Task: estimate the GFN1-xTB (tight binding) result for GaAl3P3As (P3m1, trigonal).
Answer: C44 28.34 GPa, νH 0.281, Vickers hardness (empirical model) 5.328 GPa, speed of sound (longitudinal, polycrystalline) 6.165 km/s, vt (polycrystal) 3.402 km/s and Debye temperature from elastic wave velocities 404.7 K

Task: estimate the rev-vdW-DF2 result for ordered Cd0.5Hg0.5S (R3m, rhombohedral) (ε_biax = +1.5% in the (10-10) plane).
Answer: strain energy 2.225 meV atom⁻¹ and ⟨σ∥⟩ (tension positive) 1.009 GPa

Q: What does SevenNet-0+D3(BJ) (machine-learned potential) give for Zn4S2SeTe (P3m1, trigonal) (-2% [0001] uniaxial strain)?
A: The strain energy is 2.223 meV atom⁻¹ and the uniaxial stress (tension positive) is -1.571 GPa.

Task: estimate the r2SCANh result for LiH3O2 (C2/m, monoclinic) (ε_biax = +0.75% in the (001) plane).
Answer: calculated direct gap Eg,dir 6.668 eV

Task: estimate the MACE-MPA-0 (machine-learned potential) result for TaAg6Sb (P4/mmm, tetragonal).
Answer: C44 28.21 GPa, νH 0.385, speed of sound (longitudinal, polycrystalline) 3.241 km/s, vt (polycrystal) 1.400 km/s and Debye temperature from elastic wave velocities 176.9 K

Q: What does SevenNet-l3i5 (machine-learned potential) give for BiS2 (C2/c, monoclinic)?
A: The formation energy is -0.21 eV/atom.

Task: estimate the PBEsol result for MgZn5S4Se2 (P3m1) (at 3 GPa).
Answer: average volume per atom 20.0 Å3/atom

Task: estimate the r2SCAN result for cubic inverse perovskite Ca3GeO.
Answer: average volume per atom 20.8 Å3/atom
When Ca3GeO (Pm-3m) is measured, the volume is 21.14 Å³/atom (diffraction).

Task: estimate the MACE-MPA-0 (machine-learned potential) result for AsS (Fm-3m) (remark: doubtful: it includes the strain energy of another functional's geometry).
Answer: E − E(C2/c) 341.5 meV atom⁻¹

Q: What does revPBE0 give for BaB6 (Pm-3m)?
A: The calculated energy gap is 1.17 eV.

Q: What does WC give for D019 Ti3In?
A: The calculated energy gap is 0.00 eV.

Task: estimate the HSEsol result for TaZn7 (Fm-3m, cubic).
Answer: calculated energy gap 0.00 eV

Q: What does HSE06 give for Ni2Ir4GaAl (P4/mmm) (remark: doubtful)?
A: The formation energy is -0.51 eV/atom.

Task: estimate the LDA result for SnSi7 (I-42m) (on the lattice of GeSi7) (remark: without LO-TO splitting).
Answer: highest-frequency Γ mode without LO–TO splitting 544 cm-1

Q: What does HSE06 give for Na3Mn2BiO6 (C2/m, monoclinic)?
A: The average volume per atom is 12.3 Å3/atom.

Q: What does PBEsol give for HfTi2N3 (C2/m, monoclinic)?
A: The density of states N(E) averaged over approximately EF ± 0.4 eV is 0.384 states/eV per atom.